Simulation summary

GaBPSb [P3m1], at 3 GPa by HSE06@PBE => calculated Eg^dir 1.657 eV
wurtzite gallium nitride, -1% biaxial strain in the (0001) plane by GW (G0W0 from PBEsol) => calculated Eg^dir 3.212 eV [experiment: unstrained GaN (2H, P63mc): band gap = 3.44 eV (direct)]
alpha-germanium telluride [R3m] by PW91 => calculated Eg^dir 0.785 eV
w-boron nitride by GW (G0W0 from PBE) => calculated Eg^dir 10.28 eV [experiment: BN (hexagonal (layered), P63/mmc): smallest direct gap = 6.42 eV (film, 300 K, photocurrent excitation spectroscopy)]
fluorite calcium fluoride, +2% biaxial strain in the (111) plane, other dimensions held by GW (G0W0 from PBE) => calculated Eg^dir 10.66 eV [experiment: unstrained CaF2 (fluorite, Fm-3m): smallest direct gap = 11.7 eV (single crystal, Γ15-Γ1 interband transition, above exciton peak, reflection spectra)]
rock-salt strontium selenide [Fm3̄m], -3.6% biaxial strain in the (001) plane by HSE06 => calculated Eg^dir 3.456 eV [experiment: unstrained SrSe (NaCl structure, Fm-3m): smallest direct gap = 4.47 eV (2 K, at X)]
GaSc₂N₃ [P3̄m1] by HSE06 => calculated Eg^dir 3.223 eV
RhNaRb₂F₆ [Fm3̄m], on the lattice of K2NaRhF6 by vdW-DF-cx => calculated Eg^dir 1.959 eV